r2SCAN run on WCr7Ba24O48 (No. 8) finished: net spin moment = 0.00 Bohr magnetons per atom
HSE06 (on a learned potential's structures, which DFT didn't relax again where its forces were small, with any size correction from that potential's own relaxations, and in HSE06's lattice) run on rocksaline MoMgN2 finished: HSE06 migration barrier of interstitial Cu along the lowest-energy path = 0.959 eV
r2SCAN+rVV10 run on Sc2HfN3 (C2/m) finished: mass density = 7.57 g cm⁻³, ΔE vs. competing phases = -3 meV atom⁻¹, cohesive energy = 7.16 eV/atom, electronic DOS g(EF) = 0.17 per eV per atom
r2SCAN run on LiGdCu2Sb2 (P-3m1) finished: shear modulus μ = 38 GPa, elastic modulus (E) = 98 GPa
r2SCAN run on W5Nb2 (No. 166) (remark: 64% if the elements aren't told apart) finished: percentage of total facet area from the dominant form in the equilibrium morphology = 35.7 %
r2SCAN run on NiSeO4 (No. 63) finished: formation enthalpy = -0.88 eV/atom
r2SCAN+rVV10 run on Sn2P2Se6 (No. 7) finished: formation enthalpy = -0.30 eV/atom
r2SCAN run on Ti3GeN (No. 221) finished: average volume per atom = 13.8 Å3/atom
r2SCAN+U run on Sc3CrO6 (R-3), neutral O vacancy, O-rich finished: formation energy = 6.35 eV
r2SCANh run on chalcopyrite AlAgSe2 finished: computed direct band gap = 2.41 eV, mass density = 4.95 g cm⁻³, ΔE vs. competing phases = -66 meV atom⁻¹; vs observed: band gap = 2.5 eV, density = 5.07 g/cm³ (chalcopyrite, X-ray)
r2SCAN+rVV10 run on IrNb2Te6 (No. 162), nonmagnetic calculation finished: average volume per atom = 27.4 Å3/atom
r2SCAN with the RPA's correction run on kyawthuite (BiSbO4), neutral V_O defect finished: oxygen vacancy energy E_vac with the random-phase approximation (RPA) correction = 3.62 eV
HSE06 run on AgKCO3 (No. 73) finished: computed direct band gap = 3.81 eV, computed band gap with SOC = 3.79 eV
the study of a defect (r2SCAN, against HSE06's band edges) run on HgCu2GeTeS3 (No. 8), Nb_Cu defect finished: defect formation energy (DFE) with EF at the center of the band gap, under defect-favoring growth conditions = 2.51 eV
r2SCAN run on Sr2RaO3 (No. 164) finished: elongation of the equilibrium morphology = 1.011, equilibrium morphology flatness = 1, percentage of total facet area from the dominant form in the equilibrium morphology = 100 %, mean specific surface energy of the Wulff polyhedron = 0.46 J m⁻², formation energy at a particle size of 5 nm = -2.708 eV/atom, Wadell sphericity of the Wulff polyhedron = 0.81
r2SCAN run on Zr3O (R-3c), interstitial Cl finished: binding energy of an extra chlorine atom to the host lattice = 0.35 eV, relaxation volume of one Cl interstitial = 14.5 Å3, change in total magnetic moment of the cell on adding one Cl atom = 0.00 μB
HSE06+D3 run on ThTe2Br2 (C2/m) finished: average volume per atom = 33.1 Å3/atom
HSE06 run on double perovskite TiMgNd2O6 (remark: without spin-orbit coupling) finished: minimum direct CB1–CB2 splitting near the CBM (HSE06, up to 5 eV) = 0.03 eV
LDA run on Sn2Ta (No. 70) finished: K0 = 121 GPa
r2SCAN run on IrZrHf (No. 62), (010) facet (remark: on (010), next to Hf and Zr) finished: dissociation barrier of adsorbed H2O (r2SCAN) = 0.24 eV, r2SCAN transition-state energy for H2O dissociation = -0.839 eV
r2SCAN+rVV10 run on InCoZr (No. 189) (remark: the magnetic order is undecided) finished: largest local moment = 1.33 μB, μ0M = 0.08 T, abs(P(EF)) = 11 %, energy change from FM to the most stable non-FM ordering = -58 meV per magnetic atom
r2SCAN run on Li3In2 (R-3m) finished: mass density = 4.39 g cm⁻³, ΔE vs. competing phases = -7 meV atom⁻¹, cohesive energy = 2.28 eV/atom, electronic DOS g(EF) = 0.20 per eV per atom
r2SCAN run on Sn13Co2 (No. 2), (010) facet, nonmagnetic calculation finished: γ_surf = 0.55 J m⁻²
vdW-DF3-opt2 run on TaTe5 (No. 63) finished: mass density = 7.46 g cm⁻³, ΔE vs. competing phases = 52 meV atom⁻¹, electronic DOS g(EF) = 0.49 per eV per atom